[GGA-PBEsol] Li2BaCaH6 (space group P4/mmm): V/N = 11 Å³/atom
[r2SCAN+rVV10] monoclinic Cl6HfNa2 (space group P2_1/c, #14): V/N = 24 Å³/atom
[r2SCAN meta-GGA] tetragonal In7NdRh2 (space group I4/mmm, #139): V/N = 23 Å³/atom
[r2SCAN meta-GGA] tetragonal Al3Zr: V/N = 17 Å³/atom; vs experiment: volume 17.26 Å³/atom (diffraction)
[r2SCAN meta-GGA] orthorhombic AlLuS3 (space group Pnma, #62): V/N = 25 Å³/atom
[r2SCAN+rVV10] cubic O2Po (space group Fm-3m, #225): V/N = 13 Å³/atom; vs experiment: volume 14.93 Å³/atom (diffraction)
[GGA-PBE] cubic In2Ir (space group Fm-3m, #225): V/N = 22 Å³/atom
[r2SCAN meta-GGA] InAl3N4 (space group Pmn21): V/N = 12 Å³/atom
[r2SCAN meta-GGA] Y2W3O12 (space group R32): V/N = 22 Å³/atom
[r2SCAN meta-GGA] tetragonal OPaTe (space group P4/nmm, #129): V/N = 23 Å³/atom
[r2SCAN meta-GGA] tetragonal LaPbSbTh (space group P4/nmm, #129): V/N = 35 Å³/atom
[GGA-PBE] dhcp La (space group P6_3/mmc, #194): V/N = 37 Å³/atom; vs experiment: volume 37.42 Å³/atom (diffraction)
[r2SCAN+rVV10] tetragonal Ge2Pt2Th (space group I4/mmm, #139): V/N = 19 Å³/atom
[GGA-PBEsol] Tb2Ni3Be3 (space group Amm2): V/N = 14 Å³/atom
[r2SCAN+rVV10] cubic AlO6Pb2Sb (space group Fm-3m, #225): V/N = 12 Å³/atom
[r2SCAN+rVV10] KSrAl5Ge (space group P4/nmm): V/N = 23 Å³/atom
[r2SCAN meta-GGA] Rb2CF6 (space group I-42m): V/N = 18 Å³/atom
[r2SCAN meta-GGA] Pd2PtZn3 (space group Cmmm): V/N = 14 Å³/atom
[vdW-DF-cx] trigonal SeTeW (space group P-3m1, #164): V/N = 22 Å³/atom
[r2SCAN meta-GGA] NaAl2F7 (space group Imma): V/N = 12 Å³/atom
[r2SCAN+rVV10] tetragonal PtS: V/N = 18 Å³/atom; vs experiment: volume 18.36 Å³/atom (diffraction)
[r2SCAN+rVV10] Mo2O4(P2O7) (space group P21/m): V/N = 13 Å³/atom; vs experiment: Mo2O4(P2O7) (Pnma): volume 13.79 Å³/atom (diffraction)
[r2SCAN meta-GGA] tetragonal Cu4La4O4SSe3 (space group P4mm, #99): V/N = 18 Å³/atom
[r2SCAN meta-GGA] InNZr2 MAX phase: V/N = 17 Å³/atom